compound & symmetry & system & method & remark & ε$_s$ & lab value \\
\hline
GeSiN$_2$O & P2$_1$ & (010) in-plane biaxial strain of -0.75% & DFT (PBEsol) & - & 6.8 & - \\
TiO$_2$-II & - & (010) in-plane biaxial strain of -1.5% & DFT (PBE) & - & 61.7 & unstrained TiO2 (rutile, P42/mnm): static permittivity 100 (ceramic) \\
Ba$_2$ZrTiO$_6$ & Fm-3m & - & DFT (PBE) & doubtful & 271.8 & - \\
LiOH & P4/nmm & -1.5% uniaxial strain along [100] & PBE+D3(BJ) & - & 7.2 & - \\
cubic CdTe & - & - & DFT (PBEsol) & doubtful & 12.4 & static permittivity 10.2 (zincblende, 300 K) \\
MgZnO$_2$ & R3m & (0001) in-plane biaxial strain of -3% & DFT (PBE) & - & 7.4 & - \\
willemite-II Si3N4 & I-43d & +3% biaxial strain in the (001) plane, other dimensions held & DFT (PBE) & - & 9.7 & unstrained Si3N4 (phase not stated): static permittivity 7 (298 K) \\
Mg$_2$TiGeO$_6$ & R3 & - & DFT (PBE) & - & 16.4 & - \\
Cd$_2$ZnS$_2$Se & Imm2 & uniaxially strained by -2.4% along [010] & DFT (PBEsol) & doubtful & 10.1 & - \\
WN$_2$ & P-6m2 & - & DFT (PBE) & - & 13.9 & - \\
alpha-B & - & under +2.4% shear between [1-100] and [0001] & DFT (PBEsol) & - & 9.7 & unstrained B (phase not stated): static permittivity 13 (at 0.5 MHz) \\
Ba$_2$ZrSnO$_6$ & P4/mmm & (100) in-plane biaxial strain of -1.5% & DFT (PBEsol) & - & 30.9 & - \\
tetragonal PbTiO$_3$ & P4mm & - & DFT (PBEsol) & doubtful & 77.7 & static permittivity 200 (tetragonal perovskite, 298 K) \\
HfSiO$_4$ & F-43m & - & DFT (PBEsol) & - & 3.8 & HfSiO4 (amorphous): static permittivity 11 \\
Mg2ZnO3 & P-3m1 & -3.6% uniaxial strain along [0001], other dimensions held & DFT (PBE) & - & 13.2 & - \\
wurtzite AlP & P63mc & at 2 GPa & DFT (PBEsol) & - & 10.5 & AlP (zincblende, F-43m) at ambient pressure: static permittivity 9.8 (298 K) \\
ScInN2 & C2/m & +1.5% shear strain between [001] and [010] & DFT (PBEsol) & - & 47.0 & - \\
SnGeO$_4$ & Pnc2 & - & DFT (PBEsol) & - & 15.6 & - \\
NaLiClBr & R3m & - & DFT (PBE) & - & 12.5 & - \\
Al$_3$P$_2$As & P3m1 & - & DFT (PBEsol) & - & 10.8 & - \\
tetragonal Sr$_2$MgWO$_6$ & - & (001) in-plane biaxial strain of -1% & r2SCAN meta-GGA & - & 19.6 & - \\
rutile GeO$_2$ & - & TiO2 (rutile) type input geometry & DFT (PBEsol) & - & 13.9 & static permittivity 14.5 (single crystal, in the basal plane, infrared reflectance) \\
B3 BeSe & - & uniaxially strained by -3.6% along [111] & DFT (PBEsol) & - & 7.7 & - \\
HfZrO4 & P-4m2 & +1.5% biaxial strain in the (001) plane, other dimensions held & DFT (PBEsol) & - & 204.5 & Hf0.5Zr0.5O2 (alloy, Pca21): static permittivity 36 (10 nm film, 1 kHz, zero bias, oxygen-rich (10 s ozone dose), ferroelectric, small-signal capacitance) \\